{"compound": "rhombohedral ZrTaGe₂", "space_group": "R3̄m", "method": "PET-OMat-S (machine-learned potential)", "bulk modulus [GPa]": 128}
{"compound": "WSeTe", "system": "sheet, +1% uniaxial strain along a shortest lattice vector, other dimensions held", "method": "Stillinger-Weber (force field)", "energy relative to the unstrained cell [meV/atom]": 1.115, "uniaxial stress, positive in tension [N/m]": 1.046}
{"compound": "trigonal strontium metaplumbate", "space_group": "P3m1", "method": "PBEsol", "remark": "doubtful", "density of states within about 0.2 eV of the Fermi level [states/eV per atom]": 0.059}
{"compound": "Na2PtO2", "space_group": "Immm", "system": "+1.5% uniaxial strain along [001], other dimensions held", "method": "r²SCAN", "lowest optical phonon at the zone centre (negative if imaginary) [cm⁻¹]": 130.4, "mean electronic relative permittivity": 4.126, "long-wavelength refractive index (mean over directions)": 2.031}
{"compound": "PbHgS2", "space_group": "R-3m", "system": "at 4 GPa", "method": "LDA", "volume [Å³ per atom]": 21.1}
{"compound": "orthorhombic NaLi₂F₃", "space_group": "Immm", "method": "HSE06@PBE", "theoretical band gap [eV]": 9.77}
{"compound": "LiLa2TaO6", "space_group": "P21/c", "method": "PBEsol", "lattice constant a [Å]": 5.584, "lattice constant b [Å]": 5.759, "lattice constant c [Å]": 9.645, "density [g/cm³]": 7.339, "mean distance to the nearest neighbour [Å]": 2.079, "β of the conventional cell [°]": 125.0, "measured": "a = 5.621, b = 5.776 Å (powder X-ray diffraction, on the paper's own axes)"}
{"compound": "trigonal HgCdOSe", "space_group": "P3m1", "method": "PBEsol", "density of states within about 0.2 eV of the Fermi level [states/eV per atom]": 0.200, "mean Fermi velocity [10⁵ m/s]": 2.402}